## orthorhombic CdZn<sub>3</sub>Te<sub>4</sub> (#38)
r2SCAN results
calculated band gap: 1.34 eV

## trigonal Sn<sub>2</sub>GeSeTe<sub>2</sub> (#164), [0001]–[1-100] shear strain: +2.4%
WC results
calculated band gap: 0.00 eV

## MnSe2O6 (P21/c), -1.5% uniaxial strain along [001]
r²SCANh results
calculated band gap: 2.77 eV

## rhombohedral Rb<sub>2</sub>SBr<sub>3</sub>I<sub>3</sub> (#160)
PBE0@PBE results
calculated band gap: 2.19 eV

## tetragonal BaSrZr<sub>2</sub>O<sub>6</sub> (#123), P = 3 GPa
HSE06@PBE results
calculated band gap: 5.20 eV

## hexagonal CdSnS<sub>2</sub> (#187)
HSE06@PBE results
calculated band gap: 0.93 eV

## In4GaAl2P7 (R3m), +3% uniaxial strain along [11-20], other dimensions held
PBE results
calculated band gap: 0.54 eV

## monoclinic HfTiS<sub>4</sub> (#7)
HSE06 results
calculated band gap: 1.34 eV

## rhombohedral Si<sub>2</sub>CGe (#160), -0.5% axial strain in the [0001] direction
PBE results
calculated band gap: 0.00 eV

## orthorhombic PtNiAgCu<sub>5</sub> (#25), +0.75% axial strain in the [001] direction
PW91 results
calculated band gap: 0.00 eV

## tetragonal Cs<sub>2</sub>SnPbI<sub>6</sub> (#83)
HSE06@PBE results
calculated band gap: 1.52 eV
expt.: Cs2SnPbI6 (alloy, Pnma): band gap 1.35 eV (film, optical absorption onset)

## NbTiCSi (P4/mmm)
PBE results
calculated band gap: 0.00 eV

## rock salt AgCl, +1.5% axial strain in the [110] direction
HSE06@PBE results
calculated band gap: 2.31 eV
expt.: unstrained AgCl (Fm-3m): band gap 3.0 eV

## orthorhombic P<sub>2</sub>Se<sub>5</sub> (#43)
PBE+rVV10L results
calculated band gap: 0.46 eV

## tetragonal SrSnBi<sub>2</sub> (#139), +1.6% axial strain in the [110] direction
PBE results
calculated band gap: 0.00 eV

## NbMoS4 (P-3m1)
LDA (VWN) results
calculated band gap: 0.00 eV